crystal	space group	system	functional	remark	result	observed
Na2LiSbO4	P-6m2	(11-20) surface, 5.4 Å film	PBE+D3(BJ)	doubtful: it includes the strain energy of another functional's geometry	E_surf 0.56 J/m2	-
titanium orthosilicate (TiSiO4)	No. 12	-	PBE	-	calculated Eg 2.52 eV	-
calcium dichloride (CaCl2)	No. 225	tellurium on the chlorine site (TeCl), 1 out of 32	MS2	-	total spin moment ms of the cell 1 μB; largest atomic spin magnetic moment 0.391 μB	-
ThCr2Si2-type BaP2Zn2	-	-	revPBE	doubtful	D(E) averaged from about 0.2 eV below to about 0.2 eV above EF 0.034 states/eV per atom	-
MgO2Zn(010) slab	No. 26	5.6 Å thick film	PBEsol	-	electron affinity 3.40 eV	-
C4Ti3W	No. 166	boron on the carbon site (BC) (next to 6 Ti), 25% B doping	PBEsol	-	D(E) averaged from about 0.4 eV below to about 0.4 eV above EF 0.374 states/eV per atom	-
CoFeNiPd	No. 157	-	PET-OMat-S (machine-learned potential)	-	bulk modulus B0 82 GPa	-
diamond (carbon)	-	-	CHGNet 0.3.0+D3(BJ) (machine-learned potential)	-	mean atomic volume 5.6 Å³/atom	volume 5.67 Å³/atom (323 K, diffraction)
GaInSe2	No. 8	-	PBE+D3(BJ)	-	mean layer spacing 8.140 angstrom	-
B4ReRu	No. 187	neutral interstitial carbon (C_i), 24-atom simulation cell	r2SCAN	-	D(E) averaged from about 0.4 eV below to about 0.4 eV above EF 0.221 states/eV per atom	-
CsCrS2	R-3m	-	LDA	-	magnetic moment 0.75 μB per atom	-
Ta3Nb3S4O4	Pm	-	PBEsol	-	mean atomic volume 16.3 Å³/atom	-
C2Ge3Si3	No. 156	neutral silicon-on-carbon antisite defect (SiC) (next to 3 Ge and 1 Si), 32-atom simulation cell	PBEsol	-	mean radial displacement of the defect's first coordination shell (positive outward) 0.226 angstrom; maximum host-atom displacement Δr_max 0.236 angstrom	-
Rb4TiSe4	P-43m	neutral Ti vacancy, 36-atom cell	PBE	-	total spin moment ms of the cell 4 μB; largest atomic spin magnetic moment 0.641 μB	-
GdPd3	Pm-3m	-	PBE	doubtful	D(E) averaged from about 0.2 eV below to about 0.2 eV above EF 0.412 states/eV per atom; spin polarization P close to the Fermi level 0.00 %	-
lead metastannate (PbSnO3)	No. 161	-	PBEsol	-	calculated Eg 1.59 eV	PbSnO3 (Fd-3m): band gap 2.8 eV (powder, UV-vis diffuse reflectance)
GeLi4O2S2	No. 63	-	rSCAN	-	conduction-band effective mass 0.73 m_e	-
L12 MnPt3(111) slab	-	6.7 Å thick film	PW91	doubtful: it includes the strain energy of another functional's geometry	E_surf 1.77 J/m2	-
GaCo	-	(110) film, about 12 Å thick, with Hf for the outermost Ga	PBE	doubtful	out-of-plane distance between the outermost atoms 10.83 angstrom	-
As4CdGa4S	No. 160	-	r2SCAN	-	mean atomic volume 23.2 Å³/atom	-
MgPbO2	P4mm	neutral Pb vacancy (site 1 of 3), 24-atom cell, from the pure elements	rev-vdW-DF2	-	E_form 3.50 eV	-
mitrofanovite Pt3Te4	No. 166	neutral platinum vacancy (VPt) (next to 3 Pt and 3 Te), 28-atom simulation cell	PBE	-	D(E) averaged from about 0.4 eV below to about 0.4 eV above EF 0.413 states/eV per atom	-
Hg2STe2Zn	No. 44	-	PBEsol	-	softest optical mode frequency at q = 0 (negative if unstable) 14.49 cm⁻¹	-
Ba3Zr2SnO9	Cmmm	-	MACE-MPA-0 (machine-learned potential)	-	E_f -3.03 eV per atom	-